Cs3Mo6O2(PO4)2(P2O7)4 (P-1): theory against experiment

Volume: calculated: r2SCAN+U 14.94 Å³/atom | expt.: 14.70 Å³/atom (diffraction)